DFT results

BaCdIn$_{3}$ [I-4m2], ε_[100] = -2%, uniaxial by HISS => mean atomic volume 28.9 Å3/atom
LaTi2MgC [P4/mmm] by SCAN+rVV10 => mean atomic volume 19.5 Å3/atom
Mg5S4Te [I-4m2], +2% biaxial strain in the (001) plane by MACE-MPA-0 (machine-learned potential) => mean atomic volume 25.6 Å3/atom
Nb2Al [P63/mmc] by DFT-PBEsol => mean atomic volume 16.8 Å3/atom
Ag$_{2}$HgSiS$_{2}$Se$_{2}$ [C2] by DFT-PBEsol => mean atomic volume 23.2 Å3/atom
BaHgSe$_{2}$ [Amm2], ε_[100] = -1%, uniaxial by DFT-PBEsol => mean atomic volume 30.2 Å3/atom; vs observed: unstrained BaHgSe2 (Pmc21): volume 30.76 Å³/atom (153 K, diffraction)
ScSbO$_{4}$ [C2/m] by DFT (r2SCAN) => mean atomic volume 13.7 Å3/atom
NbNi$_{2}$Al [P4/mmm] by SevenNet-0 (machine-learned potential) => mean atomic volume 13.1 Å3/atom
In$_{4}$As$_{2}$PSb [I-4], biaxially strained by +2% in the (001) plane by hybrid DFT (HSE06) => mean atomic volume 29.7 Å3/atom
ordered Cd$_{0.8}$Hg$_{0.2}$S [I-4] by DFT-PBEsol => mean atomic volume 24.8 Å3/atom
Ru7Pt [P-6m2] by vdW-DF2 => mean atomic volume 15.2 Å3/atom
L12 Pd$_{3}$Sn [Pm-3m], biaxially strained by +2% in the (110) plane by HISS => mean atomic volume 16.2 Å3/atom; vs observed: unstrained Pd3Sn (Pm-3m): volume 15.61 Å³/atom (diffraction)